DFT results

compound & symmetry & case & functional & remark & result & observed \\
\hline
ZnCdMg$_2$Te$_4$ & I$\bar{4}$2m, tetragonal & +2% biaxial strain in the (001) plane, other dimensions held & DFT-HSE06 & - & mean distance to the nearest neighbour 2.763 Å; shortest distance from Te to its first shell of neighbours 2.714 Å; longest distance from Te to its first shell of neighbours 2.867 Å & - \\
Co$_2$BaSi & Pmmn, orthorhombic & - & DFT-r2SCAN & - & density 5.644 g/cm³; mean distance to the nearest neighbour 2.529 Å; lattice constant a 4.091 Å; lattice constant b 6.787 Å; lattice constant c 6.003 Å; mean distance from the Co site to its 6 nearest neighbours 2.374 Å & - \\
Ga$_4$IrRu$_3$ & R$\bar{3}$m, rhombohedral & - & DFT (LDA) & - & density of states within about 0.2 eV of the Fermi level 0.718 states/eV per atom & - \\
Sn$_4$Ag$_3$MgBa$_2$ & P$\bar{4}$m2, tetragonal & - & BEEF-vdW & - & energy of formation -0.40 eV per atom & - \\
Zn$_6$ZrY$_5$ & Immm, orthorhombic & - & PET-MAD-S 1.6 (machine-learned potential) & - & energy of formation -0.37 eV per atom & - \\
Ni$_2$CoSb$_8$ & P$\bar{1}$, triclinic & - & MACE-MPA-0 (machine-learned potential) & - & shear modulus (Hill average) 29.19 GPa; Young's modulus (Hill average) 78.14 GPa; Poisson's ratio (Hill average) 0.338; longitudinal speed of sound in a polycrystal 3.967 km/s; transverse speed of sound in a polycrystal 1.961 km/s; elastic Debye temperature 230.9 K & - \\
SnSbF$_5$ & P1, triclinic & - & r2SCAN+rVV10 & doubtful & hole mass (harmonic mean over directions) 4.343 m_e & - \\
PtTiSi$_2$ & Pmmm, orthorhombic & - & PET-MAD-S 1.6 (machine-learned potential) & doubtful: it relaxed to a cell whose proportions differ from the given one's by over 8% & shear modulus (Hill average) 52.78 GPa; Young's modulus (Hill average) 143.3 GPa; elastic constant C11 218.7 GPa; elastic constant C12 139.7 GPa; elastic constant C13 128.9 GPa; elastic constant C33 275.7 GPa & - \\
Zr$_3$SSe$_5$ & Cm, monoclinic & - & r2SCAN+D3(BJ) & - & energy of formation -1.63 eV per atom & - \\
Mg$_4$Y$_3$Sr & P4/mmm, tetragonal & - & vdW-DF-cx & - & elastic constant C33 46.50 GPa; elastic constant C44 33.61 GPa; Poisson's ratio (Hill average) 0.274; longitudinal speed of sound in a polycrystal 4.393 km/s; transverse speed of sound in a polycrystal 2.452 km/s; elastic Debye temperature 265.9 K & - \\
Ni$_6$Ti$_7$ & R$\bar{3}$m, rhombohedral & - & DFT-HSE06 & - & calculated band gap 0.00 eV & - \\
IrUSb & F$\bar{4}$3m, cubic & - & DFT-PBEsol & - & elastic constant C12 109.4 GPa; elastic constant C44 33.40 GPa; largest spin moment on one atom 1.774 μB; Poisson's ratio (Hill average) 0.373; longitudinal speed of sound in a polycrystal 3.862 km/s; transverse speed of sound in a polycrystal 1.740 km/s & - \\
Ca3Zn2CdS3Se3 & Cm & - & DFT-r2SCAN & - & energy of formation -1.45 eV per atom & - \\
ZrW$_3$S$_8$ & P$\bar{6}$m2, hexagonal & on the lattice of W3VS8 & r2SCAN+D3(BJ) & - & density of states within about 0.4 eV of the Fermi level 0.125 states/eV per atom & - \\
tetragonal YBa2Cu3O6 & P4/mmm & - & DFT-r2SCAN & - & energy of formation -2.16 eV per atom & - \\
Al$_3$Cu$_2$IrHf$_3$ & P$\bar{6}$2m, hexagonal & at 12 GPa & DFT-PBEsol & - & density of states within about 0.2 eV of the Fermi level 0.665 states/eV per atom & - \\
Cr$_8$VTaHf$_2$ & P$\bar{4}$m2, tetragonal & - & MS-B86bl & - & volume 13.6 Å³ per atom & - \\
strontium gallate & Pnma, orthorhombic & on the lattice of CaGa2O4 & DFT-HSE06 & - & calculated smallest direct gap 5.248 eV & - \\
Mo$_2$Hf$_2$C$_3$ & R$\bar{3}$m, rhombohedral & - & HISS & - & density of states within about 0.2 eV of the Fermi level 0.458 states/eV per atom & - \\
elemental sulfur & P2$_1$/c, monoclinic & - & PET-OMAD-S+D3(BJ) (machine-learned potential) & doubtful: it relaxed to a cell whose proportions differ from the given one's by over 8% & volume 20.8 Å³ per atom & volume 24.30 Å³/atom (diffraction) \\
CoCdF$_5$ & Immm, orthorhombic & +2.4% shear strain between [010] and [001] & SevenNet-l3i5 (machine-learned potential) & - & energy relative to the unstrained cell 0.241 meV/atom; shear stress 0.223 GPa & - \\
C$_6$H$_6$In$_2$F$_2$Se$_4$ & P$\bar{1}$, triclinic & at 1 GPa & rVV10 & - & mean electron mass 0.71 electron masses & - \\
CsLiTeBr4Cl2 & C2 & at 4 GPa & DFT-PBEsol & doubtful & hole mass (harmonic mean over directions) 2.016 m_e & - \\
Zn$_2$Mg$_2$PbSeTe$_4$ & Cm, monoclinic & - & DFT (LDA) & - & hole mass (harmonic mean over directions) 0.627 m_e & - \\
Sc4Te3S4 & C2/m & on the lattice of Y4Te3S4 & DFT-HSE06 & doubtful: a control may not isolate what it is meant to, or may not be quite as described & calculated band gap 1.32 eV & - \\
Ca5Au4Mg & P4/mmm & -2.4% uniaxial strain along [001] & DFT-PBEsol & - & uniaxial stress, positive in tension -0.907 GPa & - \\
AgTiHf & I4mm, tetragonal & - & DFT-PBEsol & - & calculated band gap 0.00 eV & - \\
Mg$_2$PbSe$_3$ & P2$_1$/m, monoclinic & - & DFT-PBEsol & doubtful & mean electron mass 0.22 electron masses & - \\
lutetium(III) fluoride & P6$_3$/mmc, hexagonal & - & LC-ωPBE & - & calculated smallest direct gap 15.68 eV & - \\
HfMnCoSn & F-43m & on the lattice of TiMnCoSn & r2SCAN+SOC & doubtful: the run may have ended in a false, metastable or unconverged electronic or spin state & net moment 0.90 μB per atom & - \\
PtRbO$_6$I & P312, trigonal & - & DFT-r2SCAN & - & shear modulus (Hill average) 26.82 GPa; Young's modulus (Hill average) 70.01 GPa; elastic constant C11 168.1 GPa; elastic constant C12 87.46 GPa; elastic constant C13 21.91 GPa & - \\
CuZrN2 & P3m1 & - & PET-MAD-S 1.6 (machine-learned potential) & without LO-TO splitting & top optical phonon 686 cm⁻¹ & - \\